Crystal; Symmetry; System; Theory; Atomic volume [A^3/atom]; lab value
ordered InP0.4As0.4Sb0.2; Cm; ε_[100] = -0.8%, uniaxial; GGA-PBEsol; 28.1; -
ordered Sn0.4Ge0.6S0.4Se0.6; R3m; ε_[0001] = -1.5%, uniaxial; MACE-MPA-0 (machine-learned potential); 24.3; -
Sn1 Ti2; P-62m; -; DFT-LDA; 17.7; Sn1 Ti2 (P63/mmc): volume 17.81 Å³/atom (diffraction)
F1 I1 Rb1; I4/mmm; -; HSE; 31.3; -
TaPt2S3Se3; P3m1; -1.6% uniaxial strain along [1-100]; r²SCAN+D3(BJ); 20.5; -
ordered BaZnSi0.5Ge0.5; P-6m2; -; PET-MAD-S 1.6 (machine-learned potential); 27.1; -
Ca6 S8 Sn1; Fm-3m; -; TM; 24.0; -
HgTe; F-43m; at 1 GPa; GGA-PBEsol; 33.8; HgTe (F-43m) at ambient pressure: volume 34.01 Å³/atom (diffraction)
CsLaO2; R3m; -; GGA-PBEsol; 20.6; -
In2 N4 Sc1 Y1; P2/m; -; r²SCAN; 12.9; -
Nb1 Pt1 Sn2 Te8; P2/m; -; optPBE-vdW; 31.1; -
Ga1 Ge2 Ni9; P-3m1; -; r²SCAN; 11.0; -
RbAgTe; P63/mmc; -; GGA-PBEsol; 33.4; -
delafossite PdCoO2; R-3m; (0001) in-plane biaxial strain of -1.2%; PET-MAD-S 1.6 (machine-learned potential); 10.0; -
Si1 Ti1 V1; P4/nmm; -; HSE; 14.2; -
Pt3 Sc2 Zr1; Immm; -; BEEF-vdW; 19.3; -